compound & symmetry & case & method & V/N [Å³ per atom] & experimental value \\
\hline
GeNb2GaSb2 & P-4m2 & - & r2SCAN meta-GGA & 19.1 & - \\
LaY2NC2 & P-3m1 & - & HSE06 hybrid DFT & 17.0 & - \\
hexagonal iron monogermanide & P6/mmm, hexagonal & -2.4% strain applied along the [1$\bar{1}$00] axis & PET-OMat-S (machine-learned potential) & 14.3 & unstrained FeGe (P213): volume = 12.89 Å³/atom (diffraction) \\
CuPt-ordered Ga2PAs & R3m & +1% biaxial strain in the (0001) plane & DFT (PBEsol) & 21.7 & - \\
Ge2STe & R-3m & - & DFT (PBEsol) & 22.2 & - \\
Pd$_{5}$Ti & Cmmm, orthorhombic & - & r2SCAN meta-GGA & 14.8 & - \\
CaVB4 & P6/mmm & - & optB88-vdW & 9.7 & - \\
LaO2 & Immm & - & DFT (PBEsol) & 16.1 & - \\
CuPd$_{3}$ & I4/mmm, tetragonal & - & DFT (PBEsol) & 13.8 & - \\
CsK2Br3 & P-3m1 & - & DFT (PBEsol) & 38.7 & - \\
NiYB$_{2}$ & Amm2, orthorhombic & +1.5% strain applied along the [100] axis & HSE06 hybrid DFT & 13.7 & - \\
BeNaAs & P6$_{3}$/mmc, hexagonal & - & BEEF-vdW & 19.2 & volume = 18.85 Å³/atom (diffraction) \\